First-principles data

Calculations on cubic BaZrO3 [Pm-3m] with PBEsol yield an electron band mass of 0.48 m_e.
With PBEsol, we obtain for ZnAlAu [P4/nmm] (superlattice, 3/3 stacking) a DOS within ~0.4 eV of EF of 0.340 states/eV per atom.
With TPSS, we obtain for RbCsC2N2 [Pm] (superlattice, 1/1 stacking) a calculated band gap of 5.08 eV.
Calculations on hexagonal delafossite CuYO2 with HSE06 yield a unit cell dimension a of 3.522 angstrom, a c of 11.41 angstrom, a mass density of 4.997 g cm⁻³, an average nearest-neighbor distance of 1.938 angstrom and an average nearest-neighbor distance around Cu (CN = 2) of 1.825 angstrom. As measured, CuYO2 (P63/mmc) has a = 3.522, c = 11.42 Å (powder).
With r2SCAN, we obtain for MnZrGeC [P-6m2] a net spin moment of 0.72 μB per atom.
With r2SCAN, we obtain for Pt3Nb [I4/mmm] a DOS within ~0.4 eV of EF of 0.510 states/eV per atom.
With r2SCAN, we obtain for RhIrW2 [Pmma] (superlattice, 2/2 stacking) a DOS within ~0.4 eV of EF of 0.638 states/eV per atom.
With r2SCAN, we obtain for ordered Ti3Ta0.5Nb0.5 [P21/m] (superlattice, 2/2 stacking) an atomic volume of 17.4 A^3/atom.
With r2SCAN, we obtain for Ru2BC [P-6m2] (superlattice, 3/3 stacking) an atomic volume of 10.0 A^3/atom.
Calculations on CuSrBaO3 [Pmmn] (superlattice, 2/2 stacking) with r2SCAN yield a mass density of 5.928 g cm⁻³, an average nearest-neighbor distance of 2.158 angstrom, a unit cell dimension a of 4.010 angstrom, a b-axis lattice constant of 12.80 angstrom, a c of 7.348 angstrom and an average nearest-neighbor distance around Ba (CN = 7) of 2.744 angstrom.
Calculations on In2PdCuAu6 [P3m1] (superlattice, 1/1 stacking) with r2SCAN-L yield a DOS within ~0.4 eV of EF of 0.351 states/eV per atom.
With r2SCAN, we obtain for GaPdNiSrSi [Pma2] (superlattice, 2/2 stacking) an atomic volume of 17.9 A^3/atom.
Calculations on TiAuGeSi [P4/nmm] with PET-MAD-S 1.6 (machine-learned potential) yield an enthalpy of formation of -0.24 eV atom⁻¹.
With HSE06+D3(BJ), we obtain for TaSeS [Cm] a DOS within ~0.4 eV of EF of 0.363 states/eV per atom.
With HSE06, we obtain for Ag4Y2AlLa [P4/mmm] (superlattice, 1/1 stacking) a DOS within ~0.4 eV of EF of 0.542 states/eV per atom.
With HSE06, we obtain for HgIn4SeTeS [P2/m] (superlattice, 1/1 stacking) a calculated band gap of 0.00 eV.